Computed values

| Crystal | Symmetry | Case | observed | Method | Remark | Result |
|---|---|---|---|---|---|---|
| In₂AlP₂Sb (010) surface | Imm2, #44 | slab thickness = 4.2 Å | - | DFT (PBEsol) | - | mean NN distance 2.465 Å; vertical distance between the film's topmost and bottommost nuclei 5.374 Å; separation of the closest pair of atoms 2.375 Å |
| hexagonal WS₂ | - | point defect Ga(W), +4.5% (0001) epitaxial strain, dopant fraction 1/8 | - | optB88-vdW | doubtful: it includes the strain energy of another functional's geometry | energy of substitution 3.90 eV |
| rock-salt AlP | - | - | AlP (F-43m): bulk modulus 95 GPa | DFT (PBEsol) | - | bulk elastic modulus 110 GPa |
| zircon-type YVO₄ | - | - | - | DFT (r2SCAN) | doubtful: it includes the strain energy of another functional's geometry | ΔEf -3.31 eV/atom |
| α-quartz GeO₂ (0001) surface | P3₂21, #154 | slab thickness = 7.6 Å | - | DFT-LDA | - | electron affinity χ 6.13 eV |
| Cu₂In₂SSe₃ | C2, #5 | - | - | DFT (PBE) | - | bulk elastic modulus 56 GPa |
| FeNi₂ (110) surface | Pmmm, #47 | slab thickness = 8.1 Å | - | DFT (PBEsol) | - | D(E) averaged from about 0.2 eV below to about 0.2 eV above EF 1.035 states/eV per atom; spin polarization ratio near the Fermi energy -73.26 %; max. atomic spin moment ms 2.825 μ_B |
| YNbO4 | P2/c | (001) surface, 5.3 Å film | bulk YNbO4 (monoclinic fergusonite, C2/c): band gap 4.55 eV (powder, UV-vis diffuse reflectance) | DFT (PBE) | - | theoretical energy band gap 4.04 eV |
| ScY₂AlN₄ | P4̄2m, #111 | neutral point defect v(Y), periodic cell with 32 atoms | - | DFT (PBEsol) | - | net magnetic moment of the simulation cell (spin only) 3 μ_B; max. atomic spin moment ms 0.399 μ_B |
| zinc-blende ZnS | - | - | volume 19.09 Å³/atom (diffraction) | PET-OMat-S (machine-learned potential) | - | atomic volume 20.2 A^3/atom |
| In₂Ga₂As₃Sb | Cm, #8 | - | - | DFT (PBEsol) | - | bulk elastic modulus 58 GPa |
| rutile TiO₂ (001) surface | P4₂/mnm, #136 | slab thickness = 7.4 Å | - | DFT (PBE) | - | mean NN distance 1.881 Å; vertical distance between the film's topmost and bottommost nuclei 5.956 Å; separation of the closest pair of atoms 1.811 Å |
| wurtzite CuCl (101̄0) surface | - | slab thickness = 16.6 Å | - | DFT (r2SCAN) | doubtful: it includes the strain energy of another functional's geometry | surface energy σ -0.02 J/m2 |
| Al₂Cu | P3̄m1, #164 | point defect Sn(Al), +2% biaxial strain in the (0001) plane (cubic {111}), 1 in 18 substituted | - | DFT-LDA | - | D(E) averaged from about 0.4 eV below to about 0.4 eV above EF 0.279 states/eV per atom |
| ZrB12 | Fm-3m | (001) surface, 11.1 Å film | - | DFT (r2SCAN) | - | D(E) averaged from about 0.2 eV below to about 0.2 eV above EF 0.152 states/eV per atom |
| PbSn | Pmma | - | - | DFT (PBEsol) | doubtful | average band velocity magnitude at EF 6.139 10⁵ m/s |
| Ga₄TeSe₃ | P3m1, #156 | point defect Zn(Ga) (site 2 of 4), 1-in-16 replacement | - | PBE+D3(BJ) | doubtful | energy of substitution 0.58 eV |
| Sc4AlN5 | I4/mmm | (110) surface, 4.5 Å film | - | DFT (PBE) | - | electron affinity χ 2.66 eV |
| AlYO₃ (112̄0) surface | P3m1, #156 | slab thickness = 5.0 Å | - | DFT-LDA | - | mean NN distance 1.831 Å; vertical distance between the film's topmost and bottommost nuclei 5.196 Å; separation of the closest pair of atoms 1.686 Å |
| Nb2CN | Pmmn | (010) surface, 8.8 Å film | - | DFT (PBEsol) | - | mean NN distance 2.131 Å; vertical distance between the film's topmost and bottommost nuclei 6.885 Å; separation of the closest pair of atoms 2.042 Å |
| WVS₄ | - | 2D form | - | PW91 | - | work function φ 5.89 eV |
| SnGeSi₆O₁₆ | C2/m, #12 | - | - | SevenNet-0 (machine-learned potential) | - | ΔEf -2.33 eV/atom |
| Rh₃CuPd₂ | P6̄2m, #189 | - | - | DFT (PBE) | - | D(E) averaged from about 0.4 eV below to about 0.4 eV above EF 1.641 states/eV per atom; spin polarization ratio near the Fermi energy -10.44 %; max. atomic spin moment ms 0.475 μ_B; ΔH_mix relative to RhCu (P6̄m2) and RhPd (P6̄m2) -6.881 meV per atom |
| Sb₄SSe₃Te₂ | P1, #1 | neutral point defect S(Se) (site 1 of 3), periodic cell with 30 atoms | - | rev-vdW-DF2 | - | average outward displacement of the defect's nearest neighbors -0.036 Å; greatest distance moved by any host atom 0.053 Å |
| InTe | R3m | sheet, 2 layers | - | PBE+D3(BJ) | - | electron affinity χ 4.04 eV |
| KCdSb (100) surface | P4/nmm, #129 | slab thickness = 4.8 Å | - | DFT (PBEsol) | - | mean NN distance 3.032 Å; vertical distance between the film's topmost and bottommost nuclei 2.859 Å; separation of the closest pair of atoms 2.820 Å |
| AlGa2PAs2 | Imm2 | (100) surface, 4.0 Å film | - | DFT (PBE) | - | theoretical energy band gap 1.81 eV |
| novgorodovaite (CaCH₂O₃Cl) | - | point defect Mg(Ca), 1-in-4 replacement | - | SCAN | doubtful: it includes the strain energy of another functional's geometry | energy of substitution 2.13 eV |
| Al4Se3S | P3m1 | Sn substituting for Al (site 4 of 4), 6.25% Sn | - | PBE+rVV10L | doubtful: the moment doesn't fit the electron count, so bands are partly filled on this k-mesh | net magnetic moment of the simulation cell (spin only) 0.552 μ_B; max. atomic spin moment ms 0.045 μ_B |
| orthorhombic Ag₂SO₄ (001) surface | Fddd, #70 | slab thickness = 6.1 Å | - | DFT (PBE) | - | VBM depth below vacuum 6.48 eV |
| BaNi₂Bi₂O₈ | R3̄, #148 | - | - | DFT (PBEsol) | - | D(E) averaged from about 0.4 eV below to about 0.4 eV above EF 0.390 states/eV per atom; spin polarization ratio near the Fermi energy 44.84 %; max. atomic spin moment ms 0.677 μ_B |
| TiNiAl2 | I4/mmm | (100) surface, 4.3 Å film | - | DFT-LDA | - | D(E) averaged from about 0.2 eV below to about 0.2 eV above EF 1.157 states/eV per atom |